| compound | symmetry | system | functional | remark | result | experiment |
|---|---|---|---|---|---|---|
| BrMn$_2$P | Cm | ε_[100] = +1%, uniaxial | DFT-r2SCAN | - | calculated band gap 0.00 eV | - |
| GeSSe$_7$Sn$_3$ | - | nanosheet, biaxial strain ε$_∥$ = +1% | DFT-PBE | doubtful | ionization energy 6.08 eV | - |
| R8 silicon | - | - | Stillinger-Weber (force field) | - | volume per atom 18.0 Å³ per atom | Si (Fd-3m): volume 20.02 Å³/atom (diffraction) |
| Al$_8$SSe$_3$Te$_4$ | P3m1 | - | r2SCAN+D3(BJ) | - | crystallographic density D$_x$ 3.756 g cm⁻³; mean nearest-neighbour (NN) spacing 2.529 Å; unit-cell parameter a 3.890 Å; unit-cell parameter c 33.57 Å; mean distance between the aluminum site and the 4 closest atoms 2.549 Å | - |
| W2MoTe2SSe3 | - | sheet, -1.5% biaxial strain in its plane | DFT-PBEsol | doubtful | ionization energy 4.96 eV | - |
| CaCdGa$_2$Pd | P4/nmm | - | DFT-PBEsol | - | crystallographic density D$_x$ 6.572 g cm⁻³; mean nearest-neighbour (NN) spacing 2.678 Å; unit-cell parameter a 4.276 Å; unit-cell parameter c 11.01 Å; mean distance between the calcium site and the 17 closest atoms 3.405 Å | - |
| Cd$_3$Mg$_3$O$_8$Zn$_2$ | Pmm2 | under biaxial strain of +3% in the (001) plane, other dimensions fixed | DFT-PBE | - | directional harmonic mean hole mass ⟨1/m$_h$*⟩⁻¹ 4.641 mₑ; total energy per atom referenced to zero strain 17.74 meV atom⁻¹; mean in-plane stress σ$_∥$ (positive = tensile) 7.998 GPa | - |
| inverse perovskite InLa$_3$N | - | (001) in-plane biaxial strain of -3% | DFT-PBEsol | - | lowest zone-center optical phonon frequency (negative if imaginary) 73.43 cm⁻¹ | - |
| Co | Fm-3m | - | DFT-PBE | - | magnetic moment per atom 1.67 Bohr magnetons per atom | saturation moment per atom 1.7 μB (fcc, approximate value) |
| ordered Cd$_{0.5}$Zn$_{0.5}$O | P3m1 | - | DFT-PBE | - | unit-cell parameter a 3.437 Å; unit-cell parameter c 11.33 Å; crystallographic density D$_x$ 6.010 g cm⁻³; mean nearest-neighbour (NN) spacing 2.064 Å; d$_{min}$(O–first shell) 1.969 Å; maximum first-shell O–neighbour separation r$_{max}$ 2.231 Å | - |
| B2 rhodium aluminide | - | - | DFT-PBE | doubtful | mean carrier speed at the Fermi energy 5.038 10⁵ m/s | - |
| Ge$_2$S$_5$Sc$_2$ | - | nanosheet | LAK | - | ionization energy 6.35 eV | - |
| AlFeLa$_2$O$_6$ | P4/mmm | - | DFT-PBEsol | doubtful | largest on-site spin moment 2.068 Bohr magnetons | - |
| CuMgO2 | Amm2 | - | DFT-PBEsol | - | density of electronic states g(E) within roughly 0.4 eV on either side of the Fermi level 0.298 states/eV per atom; frequency of the highest optical mode at Γ in the computed cell 565.4 cm⁻¹ | - |
| Ge3Si3N8 | P-6 | - | DFT-PBE | - | unit-cell parameter a 7.915 Å; unit-cell parameter c 3.026 Å; crystallographic density D$_x$ 4.189 g cm⁻³; mean nearest-neighbour (NN) spacing 1.781 Å | - |
| GaInO$_3$ | R32 | (0001) in-plane biaxial strain of +2% | HSE06@PBE | - | calculated smallest valence-to-conduction band gap at the same k-point 3.184 eV | unstrained GaInO3 (β-Ga2O3 type, C2/m): band gap 3.3 eV (approximate) |
| Si$_4$V$_3$Zr | Pm | - | PET-OMat-S (machine-learned potential) | - | incompressibility 159 GPa | - |
| rutile SnO2 | P42/mnm | - | AM05 | without LO-TO splitting | highest phonon wavenumber at q = 0 (without LO–TO splitting) 743 cm⁻¹ | highest zone-centre phonon 773 cm⁻¹ (rutile (cassiterite), Raman) |
| MoNi | R$\bar{3}$m | - | MACE-MPA-0 (machine-learned potential) | - | volume per atom 13.4 Å³ per atom | - |
| TiSnS2Se2 | - | sheet, +0.5% biaxial strain in its plane | DFT (LDA) | - | density of electronic states g(E) within roughly 0.2 eV on either side of the Fermi level 0.161 states/eV per atom; total energy per atom referenced to zero strain 0.394 meV atom⁻¹; mean in-plane 2D stress (positive = tensile) 0.432 N/m | - |
| SSeW | P$\bar{3}$m1 | - | B3LYP | - | calculated band gap 1.71 eV | SSeW (P3m1): optical gap 1.9 eV (film, 1 layer, 0 K, photoluminescence) |
| CoMo$_2$ | Fm$\bar{3}$m | at a pressure of 5 GPa | MACE-MPA-0 (machine-learned potential) | - | volume per atom 15.1 Å³ per atom | - |
| In4NP2As | Amm2 | at 8 GPa | DFT-PBE | - | volume per atom 22.2 Å³ per atom | - |
| wurtzite boron nitride | - | - | HSE06@PBE | - | calculated band gap 6.58 eV | BN (hexagonal, P63/mmc): band gap 6.4 eV (approximate) |
| W3MoS4Te4 | Pm | +2% uniaxial strain along [010] | PBE+D3(BJ) | - | volume per atom 21.5 Å³ per atom | - |
| Heusler Ag$_2$InLa | - | (110) in-plane biaxial strain of +1.5% | DFT-PBEsol | - | density of electronic states g(E) within roughly 0.2 eV on either side of the Fermi level 0.404 states/eV per atom; mean carrier speed at the Fermi energy 5.952 10⁵ m/s; total energy per atom referenced to zero strain 2.949 meV atom⁻¹; mean in-plane stress σ$_∥$ (positive = tensile) 1.401 GPa | - |
| silica | Cc | ε_[100] = -3%, uniaxial | DFT-PBEsol | - | unit-cell parameter a 4.932 Å; unit-cell parameter c 8.446 Å; crystallographic density D$_x$ 2.179 g cm⁻³; mean nearest-neighbour (NN) spacing 1.617 Å; d$_{min}$(Si–first shell) 1.614 Å; maximum first-shell Si–neighbour separation r$_{max}$ 1.623 Å | SiO2 (Cc): a = 18.49, b = 4.991 Å (single crystal, single-crystal X-ray diffraction, on the paper's own axes); unstrained SiO2 (tridymite, Cc): density 2.3 g/cm³ |
| AuGa$_2$Zn$_2$ | Ccc2 | (010) in-plane biaxial strain of -1% | DFT-PBE | doubtful: the k-mesh, or the interpolation on it, may be too coarse | density of electronic states g(E) within roughly 0.2 eV on either side of the Fermi level 0.299 states/eV per atom | - |
| Co$_4$Ge$_4$La$_2$Mg | Cmcm | - | DFT-PBE | - | volume per atom 17.7 Å³ per atom | - |
| Cd$_3$SSe$_2$ | Cc | - | DFT-PBE | - | formation energy per atom -0.62 eV atom⁻¹ | - |
| FeO$_6$Sr$_2$V | P4/mmm | - | DFT (LDA) | - | magnetic moment per atom 0.30 Bohr magnetons per atom | - |
| cubic zinc sulfide | - | - | DFT-PBEsol | - | volume per atom 19.2 Å³ per atom | volume 19.84 Å³/atom (diffraction) |